{"formula": "SnSbCl", "sg": "P3m1", "case": "at 6 GPa", "xc": "LDA", "remark": "doubtful", "density of states within about 0.2 eV of the Fermi level [states/eV per atom]": 0.378}
{"formula": "MgCu3O4", "sg": "P4mm", "case": "at the lattice parameters of MgSn3O4", "xc": "LDA", "density of states within about 0.2 eV of the Fermi level [states/eV per atom]": 0.333}
{"formula": "YScSb4", "sg": "Amm2", "case": "-3.6% biaxial strain parallel to (100)", "xc": "optB88-vdW", "density of states within about 0.2 eV of the Fermi level [states/eV per atom]": 0.587, "energy relative to the unstrained cell [meV/atom]": 6.470, "mean in-plane stress, positive in tension [GPa]": -0.060}
{"formula": "LaAg2", "sg": "P6/mmm", "xc": "PBEsol", "density of states within about 0.2 eV of the Fermi level [states/eV per atom]": 0.887, "mean Fermi velocity [10⁵ m/s]": 4.061}
{"formula": "FeNi3", "sg": "I4/mmm", "expt.": "FeNi3 (Pm-3m): ordered moment 2.97 μB (for Fe, neutron diffraction)", "xc": "PBE", "density of states within about 0.2 eV of the Fermi level [states/eV per atom]": 1.016, "mean Fermi velocity [10⁵ m/s]": 2.351, "spin polarisation near the Fermi level [%]": -68.66, "largest spin moment on one atom [μB]": 2.829, "Drude plasma energy (mean over directions) [eV]": 5.491, "Drude plasma energy (in the basal plane) [eV]": 5.426}
{"formula": "FePtNi6", "sg": "P4/mmm", "case": "uniaxially strained by +3% along [110]", "xc": "r²SCAN", "density of states within about 0.2 eV of the Fermi level [states/eV per atom]": 0.988, "spin polarisation near the Fermi level [%]": -67.80, "largest spin moment on one atom [μB]": 3.173}
{"formula": "Ba2CuTe3", "sg": "P-6", "xc": "PBE", "density of states within about 0.2 eV of the Fermi level [states/eV per atom]": 0.943}
{"formula": "Sr2CuO2I2", "sg": "I4/mmm", "case": "-2.4% strain along [110], no Poisson relaxation", "xc": "LDA", "remark": "doubtful", "density of states within about 0.2 eV of the Fermi level [states/eV per atom]": 0.188}
{"formula": "CsCl-type RuZr", "case": "at the lattice parameters of CuZr", "xc": "LAK", "density of states within about 0.2 eV of the Fermi level [states/eV per atom]": 0.226, "mean Fermi velocity [10⁵ m/s]": 6.785}
{"formula": "Sn5C2Ge3", "sg": "I-4m2", "xc": "r²SCAN", "density of states within about 0.2 eV of the Fermi level [states/eV per atom]": 0.067}
{"formula": "AlB2-type ScB2", "sg": "P6/mmm", "case": "-0.5% uniaxial strain along [1-100]", "xc": "r²SCAN", "density of states within about 0.2 eV of the Fermi level [states/eV per atom]": 0.281, "mean Fermi velocity [10⁵ m/s]": 6.323, "energy relative to the unstrained cell [meV/atom]": 0.432, "uniaxial stress, positive in tension [GPa]": -2.547}
{"formula": "Mo3Fe3AlGe", "sg": "Pm", "case": "+1.6% biaxial strain parallel to (010)", "xc": "PBE", "density of states within about 0.2 eV of the Fermi level [states/eV per atom]": 0.740, "spin polarisation near the Fermi level [%]": -4.43, "largest spin moment on one atom [μB]": 2.211, "energy relative to the unstrained cell [meV/atom]": 6.187, "mean in-plane stress, positive in tension [GPa]": 4.654}
{"formula": "Ag2CoPb", "sg": "Fm-3m", "xc": "r²SCAN+rVV10", "remark": "not the ground state", "density of states within about 0.2 eV of the Fermi level [states/eV per atom]": 0.288, "mean Fermi velocity [10⁵ m/s]": 8.383, "spin polarisation near the Fermi level [%]": -16.84, "largest spin moment on one atom [μB]": 1.985}
{"formula": "ScNbGe2", "sg": "Pmn2_1", "case": "+0.75% biaxial strain parallel to (100)", "xc": "PBE", "remark": "doubtful", "density of states within about 0.2 eV of the Fermi level [states/eV per atom]": 0.279}
{"formula": "Pb2TiRuO6", "sg": "Pmm2", "case": "+0.8% biaxial strain in the (001) plane", "xc": "vdW-DF-cx", "remark": "doubtful: the k-mesh, or the interpolation on it, may be too coarse", "density of states within about 0.2 eV of the Fermi level [states/eV per atom]": 0.392, "spin polarisation near the Fermi level [%]": 16.32}
{"formula": "Ni3Zn3GaSb", "sg": "Amm2", "case": "at 8 GPa", "xc": "PBEsol", "density of states within about 0.2 eV of the Fermi level [states/eV per atom]": 0.380}
{"formula": "VS2", "case": "two-dimensional (2D) nanosheet, ε_biax = -2.4% in plane", "xc": "PW91", "remark": "doubtful", "density of states within about 0.2 eV of the Fermi level [states/eV per atom]": 0.779, "largest spin moment on one atom [μB]": 0.019, "energy relative to the unstrained cell [meV/atom]": 12.66}
{"formula": "TaVSe5", "sg": "I4mm", "case": "at 1 GPa", "xc": "PBEsol", "density of states within about 0.2 eV of the Fermi level [states/eV per atom]": 0.649}
{"formula": "HfSnSe4", "case": "two-dimensional (2D) nanosheet, uniaxial ε = -1% along the shortest lattice translation", "xc": "LDA", "density of states within about 0.2 eV of the Fermi level [states/eV per atom]": 0.204}
{"formula": "CaBAs", "sg": "C2/m", "case": "-3.6% biaxial strain parallel to (001)", "xc": "AM05", "density of states within about 0.2 eV of the Fermi level [states/eV per atom]": 0.666}
{"formula": "PtNi3SiGe3", "sg": "Pm", "case": "+4.5% shear deformation between [100] and [010]", "xc": "SCAN", "density of states within about 0.2 eV of the Fermi level [states/eV per atom]": 0.336}
{"formula": "B19 TiPd", "case": "uniaxially strained by +4.5% along [010]", "xc": "PBE", "density of states within about 0.2 eV of the Fermi level [states/eV per atom]": 1.443, "mean Fermi velocity [10⁵ m/s]": 2.528, "energy relative to the unstrained cell [meV/atom]": 16.73, "uniaxial stress, positive in tension [GPa]": 6.196}
{"formula": "Pt2Au2CdGe", "sg": "P-6m2", "case": "at 4.5 GPa", "xc": "PBEsol", "density of states within about 0.2 eV of the Fermi level [states/eV per atom]": 0.395}
{"formula": "Co5Ge2Si3", "sg": "C2/m", "case": "-1.5% biaxial strain parallel to (001)", "xc": "PBEsol", "density of states within about 0.2 eV of the Fermi level [states/eV per atom]": 0.594, "spin polarisation near the Fermi level [%]": -8.04, "largest spin moment on one atom [μB]": 0.538, "energy relative to the unstrained cell [meV/atom]": 2.552, "mean in-plane stress, positive in tension [GPa]": -2.208}
{"formula": "Co2P", "sg": "Fm-3m", "case": "+2.25% biaxial strain in the (001) plane, other dimensions held", "xc": "LDA", "remark": "doubtful", "density of states within about 0.2 eV of the Fermi level [states/eV per atom]": 0.559}
{"formula": "Nb2ZrPdSi4", "sg": "Pm", "xc": "PBEsol", "density of states within about 0.2 eV of the Fermi level [states/eV per atom]": 0.560}
{"formula": "L12 Pd3Fe", "sg": "Pm-3m", "expt.": "ordered moment 2.7 μB (Cu3Au type, for Fe)", "xc": "PBEsol", "density of states within about 0.2 eV of the Fermi level [states/eV per atom]": 0.945, "mean Fermi velocity [10⁵ m/s]": 2.936, "spin polarisation near the Fermi level [%]": -47.71, "largest spin moment on one atom [μB]": 3.248}
{"formula": "CdSiAsCl", "sg": "P3m1", "case": "at the lattice parameters of CdSiSbCl", "xc": "rev-vdW-DF2", "density of states within about 0.2 eV of the Fermi level [states/eV per atom]": 0.368}
{"formula": "Si4CGe3", "sg": "Amm2", "xc": "rSCAN", "density of states within about 0.2 eV of the Fermi level [states/eV per atom]": 0.086}
{"formula": "VWS2Se2", "sg": "P-6m2", "xc": "PBE+D3(BJ)", "density of states within about 0.2 eV of the Fermi level [states/eV per atom]": 0.241, "spin polarisation near the Fermi level [%]": -6.79, "largest spin moment on one atom [μB]": 0.784}
{"formula": "Hg2PCl", "sg": "P3m1", "xc": "SCAN", "density of states within about 0.2 eV of the Fermi level [states/eV per atom]": 0.135}
{"formula": "MnP-type NiGe", "case": "+2% biaxial strain parallel to (010)", "xc": "PBEsol", "density of states within about 0.2 eV of the Fermi level [states/eV per atom]": 0.351}